First-principles data

compound, symmetry, case, theory, remark, result, lab value
MgSiSb2, "P3m1, trigonal", -, DFT (r2SCAN), -, volume 30.8 Å³/atom, -
La2YAl3O9, Cmmm, -, DFT (PBE), -, formation energy -3.27 eV/atom, -
ordered RuGe0.75Si0.25, "R3, rhombohedral", -, PET-MAD-S 1.6+D3(BJ) (machine-learned potential), -, bulk modulus 159 GPa, -
ordered K0.5Li0.5NbO3, "R3m, rhombohedral", (0001)-plane biaxial strain: -0.8%, DFT (r2SCAN), -, lattice constant a 5.711 Å; density 3.548 g/cm³; mean distance to the nearest neighbour 1.921 Å; shortest distance from O to its first shell of neighbours 1.797 Å; longest distance from O to its first shell of neighbours 1.821 Å; strain normal to the (0001) plane 0.290 %, -
MgPbAs2, "P3m1, trigonal", -, DFT-LDA, -, density of states within about 0.2 eV of the Fermi level 0.121 states/eV per atom, -
ordered Ga0.5Al0.5N, "P3m1, trigonal", (0001)-plane biaxial strain: +1%, DFT (PBEsol), -, volume 11.1 Å³/atom, -
CuSnO2, "P4mm, tetragonal", -, DFT-LDA, doubtful: it relaxed to a cell whose proportions differ from the given one's by over 8%, elastic constant C13 37.60 GPa; elastic constant C33 33.32 GPa; elastic constant C44 11.03 GPa; Poisson's ratio (Hill average) 0.305, -
FeNiSSe, "Pmm2, orthorhombic", "(001)-plane biaxial strain: +2%, cell clamped out of plane", rev-vdW-DF2, -, mean distance to the nearest neighbour 2.252 Å; shortest distance from Fe to its first shell of neighbours 2.216 Å; longest distance from Fe to its first shell of neighbours 2.655 Å, -
TiNiAl4, Amm2, +1.5% shear strain between [100] and [001], DFT (PBEsol), -, mean distance to the nearest neighbour 2.571 Å; shortest distance from Ti to its first shell of neighbours 2.692 Å; longest distance from Ti to its first shell of neighbours 2.952 Å, -
LaGaPb, "P6_3/mmc, hexagonal", -, MACE-MPA-0 (machine-learned potential), -, formation energy -0.45 eV/atom, -
Mg2TiGeO6, R3, +1.5% biaxial strain in the (0001) plane, PBE0, -, calculated band gap 5.61 eV, -
Fe6CoPd, "Amm2, orthorhombic", -, PW91, -, density of states within about 0.2 eV of the Fermi level 0.777 states/eV per atom; spin polarisation near the Fermi level -50.46 %; largest spin moment on one atom 2.717 μB, -
Ca2H2ClBr, "P4mm, tetragonal", (001)-plane biaxial strain: -1%, PET-MAD-S 1.6+D3(BJ) (machine-learned potential), -, "energy relative to the unstrained cell 0.724 meV/atom; mean in-plane stress, positive in tension -0.662 GPa", -
AgPdAl2, "Fm-3m, cubic", -, DFT (PBE), -, bulk modulus 127 GPa, -
Ag3Cu3Sn2, "Pm, monoclinic", -, DFT (PBE), -, density of states within about 0.2 eV of the Fermi level 0.279 states/eV per atom, -
CdSnO3, Cm, -, DFT-LDA, -, calculated smallest direct gap 0.147 eV, CdSnO3 (Pnma): band gap 3.0 eV (powder)
WMoS4, P-6m2, +3% biaxial strain in the (0001) plane, GFN1-xTB (tight binding), doubtful: it relaxed to a cell whose proportions differ from the given one's by over 8%, volume 18.2 Å³/atom, -
CrSb, Pnma, at 10 GPa, DFT (PBEsol), -, net magnetic moment 1.22 μB/atom, -
titanium disulfide, "Pca2_1, orthorhombic", -, DFT-LDA, doubtful: the gap is so narrow that the bands may be inverted, hole mass (harmonic mean over directions) 0.474 m_e, -
Pb3Sn2S4Se, "Cm, monoclinic", -, PW91, doubtful: it includes the strain energy of another functional's geometry, formation energy -0.51 eV/atom, -
ordered Hg0.5Zn0.5S, "P3m1, trigonal", (10-10)-plane biaxial strain: +1%, HSE06@PBE, -, calculated smallest direct gap 1.365 eV, -
ordered W0.75Mo0.25Si2, "Cmmm, orthorhombic", (100)-plane biaxial strain: +0.5%, PET-MAD-S 1.6 (machine-learned potential), -, volume 13.4 Å³/atom, -
ordered Cd0.875Hg0.125Se, "P3m1, trigonal", -, DFT (r2SCAN), -, formation energy -0.69 eV/atom, -
InGaPSb, R3m, +0.75% biaxial strain in the (0001) plane, DFT (PBEsol), -, "energy relative to the unstrained cell 1.121 meV/atom; mean in-plane stress, positive in tension 0.942 GPa", -
BaAlPb, "P-6m2, hexagonal", -, DFT (r2SCAN), -, calculated band gap 0.00 eV, -
C54 titanium digermanide, "Fddd, orthorhombic", -, TPSS, doubtful: it includes the strain energy of another functional's geometry, formation energy -0.53 eV/atom, -
AlBN2, "Amm2, orthorhombic", -, hybrid DFT (HSE06), -, calculated smallest direct gap 3.988 eV, -
Cd2SSe, P4/nmm, -, vdW-DF, -, formation energy -0.62 eV/atom, -
ordered Ga0.25Al0.75P0.75As0.25, "R3m, rhombohedral", +3% axial strain in the [0001] direction, MACE-MPA-0+D3(BJ) (machine-learned potential), -, volume 21.1 Å³/atom, -
ordered Zr0.4Ti0.6N, "I4/mmm, tetragonal", (001)-plane biaxial strain: +0.75%, DFT (PBE), -, "density of states within about 0.2 eV of the Fermi level 0.443 states/eV per atom; energy relative to the unstrained cell 2.320 meV/atom; mean in-plane stress, positive in tension 4.275 GPa", -
Pb2SnTiO6, P4mm, at 6 GPa, DFT (PBEsol), -, volume 12.5 Å³/atom, -
ordered W0.5Mo0.5S0.5Se1.5, -, free-standing 2D crystal, DFT (PBEsol), doubtful, electron affinity 3.65 eV, -